HfNbCN [P4/mmm, #123]
functional: DFT-PBE
average volume per atom: 12 Å³/atom

ordered Ge₀.₅Si₀.₅C [R3m, #160], neutral copper interstitial, 28-atom supercell, elemental reference states
functional: DFT-PBE
formation enthalpy: 4.4 eV

Ti4CN3 [P4/mmm]
functional: PET-OMat-S (machine-learned potential)
elastic stiffness c44: 162.7 GPa
Poisson's ratio (Hill): 0.230
polycrystalline longitudinal sound velocity: 9.741 km s⁻¹
speed of sound (shear waves, polycrystal): 5.768 km s⁻¹
Debye temperature ΘD from the average sound velocity: 890.2 K

alpha-SnO [P4/nmm]
functional: DFT (LDA)
calculated minimum direct energy gap: 1.990 eV
experiment: smallest direct gap = 2.5 eV

Ga₆Te₃Se₂S, isolated sheet
functional: DFT-r2SCAN
remark: doubtful
E_vac − E_CBM: 4.1 eV

titanium disilicide, (001) thin film, ~11 Å thick, outermost Ti replaced by Zr
functional: DFT-PBEsol
workfunction: 3.4 eV

AgZr2 [I4/mmm]
functional: DFT-PBEsol
calculated VBM–CBM gap: 0.0 eV

Pd [Fm-3m]
functional: PET-OMAD-S (machine-learned potential)
B0: 206 GPa
experiment: bulk modulus = 190 GPa (powder, X-ray diffraction in a diamond anvil cell to 80 GPa)